First-principles data

Crystal; Space group; Case; Method; Remark; Result; experiment
CsCl-type CoFe; -; at 1.5 GPa; r2SCAN+rVV10; -; "near-Fermi-level density of states (DOS, window half-width ≈ 0.2 eV) 0.355 states/eV per atom; average band velocity magnitude at E_F 6.476 10⁵ m/s; spin polarisation near the Fermi level -28.01 %; highest spin magnetic moment among all atomic sites 3.020 μ_B"; CoFe (ordered CsCl type, Pm-3m) at ambient pressure: ordered moment = 3.05 μB (for Fe, approximate)
h-magnesium oxide; -; -; r2SCAN meta-GGA; -; cell volume per atom 11 A^3/atom; MgO (Fm-3m): volume = 9.35 Å³/atom (300 K, diffraction)
Pt8GeSi3; P2/m; +1% biaxial strain in the (001) plane, other dimensions held; PET-OMAD-S (machine-learned potential); -; "energy difference ΔE with respect to the unstrained lattice 4.498 meV atom⁻¹; average in-plane stress (tensile positive) 4.504 GPa"; -
CrTiCN; R3m; -; DFT (PBEsol); -; "unit-cell parameter a 2.959 Å; c-axis lattice parameter 14.18 Å; mass per unit volume 5.833 g/cm3; nearest-neighbor distance averaged over all atoms 2.047 Å; shortest N–neighbor distance in the first coordination shell 2.084 Å; maximum distance from N to its first-shell neighbors 2.098 Å"; -
hcp lanthanum; -; +3% biaxial strain in the (0001) plane; DFT-LDA; -; strain perpendicular to the (0001) plane -2.551 %; -
silica; P1; -; DFT (PBE); -; energy relative to the C2 phase 0.010 meV atom⁻¹; -
Mg2BiVN4; I-4m2; on the lattice of Mg2BiNbN4; DFT (PBEsol); -; "nearest-neighbor distance averaged over all atoms 2.164 Å; mean bond length between the V site and its 6 nearest neighbours 2.168 Å"; -
indium monoselenide; -; free-standing 2D crystal; PBE0@PBE; -; E_vac − E_CBM 4.0 eV; -
HfZrSnGeO8; Pm; -; GW (G0W0 from PBEsol); -; calculated energy gap 3.8 eV; -
AlB2N3; Cm; -; DFT (PBE); -; "shortest B–neighbor distance in the first coordination shell 1.480 Å; maximum distance from B to its first-shell neighbors 1.490 Å"; -
Pb2SnTiS6; Amm2; at 1 GPa; DFT (PBEsol); doubtful; hole effective mass m_h* harmonically averaged over directions 0.681 m_0; -
AuAg2Sb; P-6m2; -; DFT (PBEsol); -; out-of-plane (c-axis) ρλ product 14.34 10⁻¹⁶ Ω m²; -
IrCo5; Amm2; at 1.5 GPa; vdW-DF; -; magnetization M 1.4 μ_B/atom; -
SnGe2Si7; R3m; -; PET-OMat-S (machine-learned potential); -; lowest zone-center optical phonon frequency (negative if imaginary) 49.85 cm⁻¹; -
Rb2MnTe2; Ibam; -; DFT (PBE); -; "mass per unit volume 3.923 g/cm3; nearest-neighbor distance averaged over all atoms 3.152 Å; unit-cell parameter a 7.712 Å; b 14.79 Å; c-axis lattice parameter 7.138 Å; mean bond length between the Te site and its 2 nearest neighbours 2.763 Å"; a = 7.667, b = 14.571, c = 6.996 Å (diffraction, on the paper's own axes)
InPO4; Pnma; -1.2% uniaxial strain along [010]; DFT (PBEsol); -; cell volume per atom 12 A^3/atom; unstrained InPO4 (Cmcm): volume = 11.75 Å³/atom (diffraction)
NaNbN2; R-3m; +1% biaxial strain in the (0001) plane; r2SCAN meta-GGA; -; "energy difference ΔE with respect to the unstrained lattice 3.483 meV atom⁻¹; average in-plane stress (tensile positive) 4.801 GPa"; -
vacancy-ordered double perovskite potassium hexabromoplatinate(IV); Fm-3m; +3% biaxial strain in the (001) plane; GW (G0W0 from PBE); -; calculated energy gap 2.5 eV; -
Ge3Si2; R3m; -0.8% biaxial strain in the (0001) plane; DFT (PBE); -; "unit-cell parameter a 3.950 Å; c-axis lattice parameter 48.88 Å; mass per unit volume 4.134 g/cm3; nearest-neighbor distance averaged over all atoms 2.414 Å; shortest Ge–neighbor distance in the first coordination shell 2.418 Å; maximum distance from Ge to its first-shell neighbors 2.487 Å"; -
W4AlNi; R-3m; -; DFT (PBEsol); -; enthalpy of formation 0.8 eV per atom; -
scandium chromite; P4mm; at 3 GPa; DFT (PBEsol); -; "unit-cell parameter a 3.679 Å; c-axis lattice parameter 4.000 Å; mass per unit volume 4.446 g/cm3; nearest-neighbor distance averaged over all atoms 1.926 Å; mean bond length between the Cr site and its 6 nearest neighbours 1.913 Å"; -
cubic SrVO3; -; spins ferromagnetic; DFT (PBEsol); -; enthalpy of formation -2.9 eV per atom; -
LiBiS2; R-3m; -; HSE06@PBE; -; calculated min. direct gap 1.994 eV; -
Ti2Pt2GeSi; P-4m2; -0.75% biaxial strain in the (001) plane; B3LYP; -; calculated min. direct gap 2.040 eV; -
HfSiC2; P3m1; -; GW (G0W0 from PBE); -; calculated min. direct gap 1.345 eV; -
CaRuO2S; P4/mmm; -; MACE-MPA-0 (machine-learned potential); -; lowest zone-center optical phonon frequency (negative if imaginary) -216.8 cm⁻¹; -
VAl3N; Pm-3m; on the lattice of VFe3N; DFT (PBE); doubtful; magnetization M 0.2 μ_B/atom; -
MgCdSSe; Pmm2; +0.5% uniaxial strain along [010]; CHGNet 0.3.0 (machine-learned potential); -; "energy difference ΔE with respect to the unstrained lattice 0.049 meV atom⁻¹; σ (uniaxial, tension positive) 0.114 GPa"; -
Ga3AlAs4; P3m1; -; HSE06@PBE; -; calculated energy gap 1.5 eV; Ga0.75Al0.25As (alloy, F-43m): band gap = 1.81 eV (film, 300 K, direct, reflectivity)
molybdenum disulfide; -; free-standing 2D crystal; RPBE; -; hole effective mass m_h* harmonically averaged over directions 2.694 m_0; -
molybdenum monocarbide; P6_3/mmc; -; DFT (PBE); -; near-Fermi-level density of states (DOS, window half-width ≈ 0.2 eV) 0.391 states/eV per atom; -
Cd4Se3Te; P3m1; +2.4% biaxial strain in the (0001) plane; DFT (PBE); -; "unit-cell parameter a 4.568 Å; c-axis lattice parameter 14.29 Å; mass per unit volume 5.237 g/cm3; nearest-neighbor distance averaged over all atoms 2.719 Å; shortest Se–neighbor distance in the first coordination shell 2.692 Å; maximum distance from Se to its first-shell neighbors 2.747 Å"; -